Calculated properties

| Crystal | Space group | System | Functional | Result | experiment |
|---|---|---|---|---|---|
| GaSiO3 | P-31m | temperature: 300, grain: 20 | Boltzmann equation in PET-MAD, on a structure that the potential relaxed and DFT didn't | coherence fraction κC/κL at 300 K (MLIP, BTE) 2.00 %; four-phonon scattering rate normalized to the total rate for heat-carrying phonons at 300 K (BTE with MLP force constants) 3.0 %; cutoff MFP giving half of the total lattice thermal conductivity at 300 K by the BTE with a machine-learned force field 186.0 nm; MLIP lattice thermal conductivity in the a direction at 300 K from the phonon BTE 26.01 W m-1 K-1; κph,b (300 K, MLIP + BTE) 26.01 W m-1 K-1; lattice thermal conductivity κL in the c direction at 300 K from the phonon BTE with a machine learning interatomic potential 27.20 W m-1 K-1 | - |
| magnesium zinc tin antimonide MgZnSn2Sb4 | I-4 | - | r2SCAN+rVV10 | net magnetic moment μ 0.00 μB per atom | - |
| cesium nickel oxide Cs2NiO2 | I4/mmm | - | r2SCAN+U with independent particles and r2SCAN+U's gap, at long wavelengths | zero-frequency birefringence at the independent-particle level 0.297; long-wavelength refractive index (IPA) 1.87 | - |
| erbium copper sulfide ErCu3S3 | R-3 | (11-23) face | r²SCAN | surface energy σ 0.45 J/m² | - |
| A15 Nb3Ir | - | - | r2SCAN, at 300 K with vibrations | vibrationally corrected r²SCAN volume at 300 K 17.15 Å³/atom | volume 16.92 Å³/atom (diffraction) |
| barium titanium nitride BaTiN2 | P4/nmm | - | r2SCAN+rVV10 | V/N 15.8 Å³/atom | - |
| ZrSiO4 | I41/amd | - | r²SCAN | proportion of the positive part of the thermal expansion coefficient α at 300 K cancelled by phonons with Grüneisen parameter γ < 0, from the r2SCAN functional 15 %; mean linear thermal expansion coefficient at 300 K within the full quasi-harmonic approximation (r2SCAN) 2.9 10⁻⁶/K; isochoric thermal pressure coefficient γV over the range 300 to 1000 K from r²SCAN 2.62 MPa/K | linear thermal expansion coefficient 4.5 10⁻⁶/K (zircon, 298 to 623 K) |
| lanthanum bismuth telluride La4Bi3Te | I4/mmm | - | r²SCAN | ħω_p (r²SCAN) 2.86 eV; r2SCAN resistivity of a square wire of width 8 nm at 300 K 56.1 μΩ·cm; ρph(77 K) from Ziman's resistivity formula 6.00 μΩ·cm; Drude momentum relaxation time at T = 300 K calculated with r²SCAN 19.9 fs; phonon-limited temperature coefficient of resistivity α (r2SCAN, 300 K) 0.346 % per K; resistivity anisotropy ρ_max/ρ_min (r2SCAN) 1.07 | - |
| magnesium zinc selenide MgZn3Se4 | I-42m | - | ensemble Monte Carlo (on r2SCAN's valleys corrected by HSE06) | electron v_avg from x = 0 to 50 nm under an applied field of 20 kV/cm 0.86 10⁷ cm/s; electron drift velocity vd at E = 20 kV/cm 1.084 10⁷ cm/s | - |
| Pd4Si | I4/m | - | r²SCAN | net magnetic moment μ 0.00 μB per atom | - |
| IrSbTe | P2_13 | - | r2SCAN+D4 | formation energy per atom -0.49 eV per atom | - |
| gadolinium yttrium oxide Gd3YO6 | R-3 | - | r²SCAN | formation energy per atom -3.74 eV per atom | - |
| Rh2In5 | P63/mmc | - | rev-vdW-DF2 | net magnetic moment μ 0.00 μB per atom | - |
| W3Al | Pm-3n | - | r²SCAN | formation energy per atom -0.08 eV per atom | - |
| NaAsTe2 | C2 | - | r2SCAN+rVV10 | net magnetic moment μ 0.00 μB per atom | - |
| wurtzite zinc telluride | P6_3mc | - | Boltzmann equation in r2SCAN | proportion of the phonon thermal conductivity due to interband tunnelling at 300 K in r2SCAN 0.27 %; κL anisotropy (max/min) at 300 K from the r²SCAN phonon BTE 1.03; smallest principal value of the lattice thermal conductivity tensor at 300 K from the Boltzmann transport equation with r²SCAN 15.67 W m-1 K-1; mean relative phonon linewidth at 300 K (r2SCAN) 1.0 %; κl,avg (300 K, phonon BTE, r2SCAN) 15.85 W m-1 K-1 | ZnTe (cubic, F-43m): thermal conductivity 0.18 W/(cm K), or 18 W/(m K) (300 K) |